DFT results

Crystal; Space group; System; Functional; Remark; Volume per atom [A^3/atom]; experimental value
ZnSn3O4; I4mm; -; SevenNet-l3i5+D3(BJ) (machine-learned potential); -; 17.3; -
Mo3P; I-42m; -0.8% uniaxial strain along [100]; PBEsol; -; 14.2; unstrained Mo3P (I-42m): volume 14.46 Å³/atom (173 K, diffraction)
HgCdSTe; P2; +1.5% isotropic strain within the (100) plane; PET-OMat-S (machine-learned potential); -; 28.8; -
Ni3CoFe4; P4mm; -1.2% isotropic strain within the (100) plane; PET-OMat-S (machine-learned potential); -; 11.1; -
ZrNbC2; P4/nmm; -; PBEsol; -; 11.8; -
Al2InN3; P3m1; -; LAK; -; 12.3; -
ThCr2Si2-type KNi2Se2; -; -; PBE; -; 20.6; volume 20.49 Å³/atom (300 K, diffraction)
Ga2PAs; Cm; -; PBE; -; 22.2; -
BiZnF6; R-3; -; PET-MAD-S 1.6 (machine-learned potential); doubtful: it relaxed to a cell whose proportions differ from the given one's by over 8%; 14.6; -
MoB2; P63/mmc; +0.75% uniaxial strain along [1-100]; r2SCAN; -; 9.2; unstrained MoB2 (P6/mmm): volume 8.27 Å³/atom (diffraction)
MoSi2C3; P3m1; +1.5% isotropic strain within the (0001) plane; PET-OMat-S (machine-learned potential); -; 11.5; -
Al2NiCo; P4/mmm; +3% isotropic strain within the (001) plane; PBEsol; -; 11.7; -